r²SCAN+rVV10 predicts that C₇H₇N₅O₂S [#2] has a bulk elastic modulus of 13 GPa.
r²SCAN predicts that AgBaB₃S₆ [#9] has a bulk elastic modulus of 26 GPa.
r²SCAN gives Y3Pd2In [P4/mmm] a real dielectric function ε1(633 nm) of 0.33 and a dielectric loss factor ε″ at 633 nm wavelength of 14.
r²SCAN gives Ni₇Mg₃B₂ [#166] an electronic DOS at the Fermi energy of 0.44 per eV per atom.
r²SCAN+rVV10 gives USc₂Rb₂S₆ [#12] an EFG Vzz (Rb) of -6.65 ×10²¹ V/m², an asymmetry parameter of the electric field gradient at Rb of 0.03, a magnitude of the Rb quadrupole coupling constant of 21.5 MHz, a frequency of the uppermost Rb NQR line of 10.7 MHz, an EFG Vzz (Sc) of 0.53 ×10²¹ V/m² and an asymmetry parameter of the electric field gradient at Sc of 0.19.
r²SCAN gives BaCu4Al2 [I4/mcm] a CIE L* of 75, a redness (a*) of 1, a yellowness (b*) of 1 and a CIELAB chroma of 1.
r²SCAN shifted to the HSE06 gap gives AuCa₂N [#160] an index of refraction at 589 nm for light polarized perpendicular to the c-axis of 3.77 and an index of refraction along c at a wavelength of 589 nm of 4.03.
r²SCAN predicts that Pt₇Ca₂Si₁₂ [#147] has an interband ε2 at 0.5 eV of 53, an interband ε2 at 0.75 eV of 41, an interband ε2 at 1 eV of 31, an interband ε2 at 1.25 eV of 26, an interband ε2 at 1.5 eV of 21 and an interband ε2 at 2 eV of 20.
r²SCAN predicts that AlCu₂YSi [#107] has an EFG Vzz (Al) of 0.05 ×10²¹ V/m², an asymmetry parameter of the electric field gradient at Al of 0.00, a magnitude of the Al quadrupole coupling constant of 0.178 MHz, a frequency of the uppermost Al NQR line of 0.053 MHz, an EFG Vzz (Si) of 1.50 ×10²¹ V/m² and an asymmetry parameter of the electric field gradient at Si of 0.00.
r²SCAN predicts that Zr₂BS [#166] has an unscreened Drude plasma energy of 4.88 eV, a lowest principal unscreened plasma frequency of 2.89 eV, a lowest plasmon energy of 19.62 eV, an interband absorption onset energy of 0.61 eV, a solar absorptance at zero transmittance of 53 % and a visible light transmission (VLT) through a 10 nm film of 30 %.
r²SCAN predicts that orthorhombic perovskite OsSrO₃ has a cell volume per atom of 12.3 Å^3/atom.
r²SCAN predicts that Pd5Pt4 [I4/mmm] has an unscreened Drude plasma energy of 7.98 eV, a lowest principal unscreened plasma frequency of 7.73 eV, a lowest plasmon energy of 22.32 eV, a negative of the ratio of the real to the imaginary part of the permittivity at 633 nm of 1.4, a solar absorptance at zero transmittance of 18 % and a visible light transmission (VLT) through a 10 nm film of 22 %.
r²SCAN predicts that CoZr₂ [#71] has an EFG Vzz (Co) of 6.22 ×10²¹ V/m², an asymmetry parameter of the electric field gradient at Co of 0.89, a magnitude of the Co quadrupole coupling constant of 63.1 MHz and a frequency of the uppermost Co NQR line of 12.4 MHz.
r²SCAN predicts that RbBaSiO₄H [#4] has an EFG Vzz (Si) of 4.02 ×10²¹ V/m² and an asymmetry parameter of the electric field gradient at Si of 0.29.
r²SCAN gives In₆ZnK [#123] a formation enthalpy of -0.16 eV per atom.
r²SCAN+U gives PdNiNa₂F₈ [#65] a mean atomic spin moment of nickel including its induced spin density of 2 μB.
r²SCAN+rVV10 predicts that C₁₀H₈CaCuO₁₁ [#15] has a Cu local moment of 0.72 μB.
r²SCAN+U gives Na₄PuO₄(OH)₃·2H₂O [#2] a depth of the opposite-spin VBM below the overall VBM of 0.10 eV and a conduction band edge splitting ΔEc between spin channels of 0.10 eV.
r²SCAN+U predicts that Mo₂Ca₃Si₄O₁₄ [#15] has a conduction-band density-of-states effective mass of 0.45 m_0, a 300 K effective density of conduction-band states NC of 7.6e+18 cm⁻³, a CB1–CB2 separation within the CBM spin channel of 0.35 eV, an opposite-spin CB edge relative to the overall CB minimum of 0.01 eV, a mh* of 7.9 m_0 and a hole density-of-states effective mass of 7.9 m_0.
r²SCAN+rVV10 predicts that Ba3SrAs3 [P213] has an average QTAIM atomic volume of Ba of 28.5 Å^3, an average QTAIM atomic volume of Sr of 21.5 Å^3 and an average QTAIM atomic volume of As of 42.7 Å^3.
HSE06 gives Ruddlesden-Popper barium orthoplumbate [#139] a calculated direct band gap of 3.11 eV, a calculated Eg^SOC of 2.42 eV and a calculated lowest direct bandgap including spin-orbit interaction of 3.10 eV. Measurements on it find a band gap of 1.7 eV (tetragonal, powder).
r²SCAN gives Ga₂ZnRh₄Mn [#123] an elastic constant C11 of 337 GPa, an elastic constant C12 of 113 GPa, an elastic constant C13 of 160 GPa, an elastic constant C33 of 292 GPa, an elastic constant C44 of 113 GPa and an elastic constant C66 of 67.8 GPa.
r²SCAN predicts that In₃RhNi₂Y₃ [#189] has an elastic constant C11 of 127 GPa, an elastic constant C12 of 84.8 GPa, an elastic constant C13 of 85.7 GPa, an elastic constant C33 of 101 GPa and an elastic constant C44 of 46.5 GPa.
r²SCAN predicts that Ag₈Pd₄Ba [#139] has an unscreened Drude plasma energy of 4.76 eV, a lowest principal unscreened plasma frequency of 4.68 eV, a negative of the ratio of the real to the imaginary part of the permittivity at 633 nm of 0.49, a solar absorptance at zero transmittance of 37 %, a visible light transmission (VLT) through a 10 nm film of 38 % and a spectral width of the indefinite-permittivity range of 0.00 eV.
r²SCAN gives Y2CuTiS5 [Cmc21] a m*h,a of 1.2 m_0 and a c-axis hole mass mh,c of 9.3 m_0.
r²SCAN+rVV10 gives MnAuTe2 [R-3m] a Mn 3d partial density of states at the Fermi level per eV per Mn atom of 0.16, an Au 5d partial density of states at the Fermi level per eV per Au atom of 0.046, a Te 5s partial density of states at the Fermi level per eV per Te atom of 0.011 and a Te 5p partial density of states at the Fermi level per eV per Te atom of 0.34.
r²SCAN predicts that Pr2Tl [Pmmn] has a rigidity modulus of 20.0 GPa, an E-modulus of 52.8 GPa, a Poisson's ratio (μ) of 0.32, a ρ_calc of 8.44 g/cm³, an incompressibility K of 47.8 GPa and a universal elastic anisotropy index of 0.65.
r²SCAN predicts that InBi₂TlO₆ [#146] has an average QTAIM atomic volume of Tl of 16.4 Å^3, an average QTAIM atomic volume of Bi of 19.4 Å^3, an average QTAIM atomic volume of In of 12.4 Å^3 and an average QTAIM atomic volume of O of 13.8 Å^3.
r²SCAN+rVV10 predicts that C₁₄H₁₀HgN₆S₂ [#15] has a bandgap pressure coefficient αP of -76.0 meV/GPa, a calculated volume deformation potential of the band gap aV of 0.75 eV, a calculated logarithmic volume derivative of the minimum direct bandgap of 0.56 eV and an incompressibility K of 9.9 GPa.
HSE06 predicts that PbRa₂F₆ [#71] has a calculated band-gap energy of 6.21 eV.
r²SCAN gives VSc₃O₇ [#20] a per-atom electron population of the occupied Sc(3d) states of 1.2, a band center ε_3d − E_VBM of occupied Sc states of -2.51 eV, a per-atom electron population of the occupied V(3d) states of 2.8, a band center ε_3d − E_VBM of occupied V states of -4.12 eV, a per-atom electron population of the occupied O(2p) states of 4.9 and a band center ε_2p − E_VBM of occupied O states of -2.33 eV.
r²SCAN predicts that VCoGa5 [P4/mmm] has a V 3d partial density of states at the Fermi level per eV per V atom of 1.31, a Co 3d partial density of states at the Fermi level per eV per Co atom of 0.54, a Ga 4s partial density of states at the Fermi level per eV per Ga atom of 0.027 and a Ga 4p partial density of states at the Fermi level per eV per Ga atom of 0.17.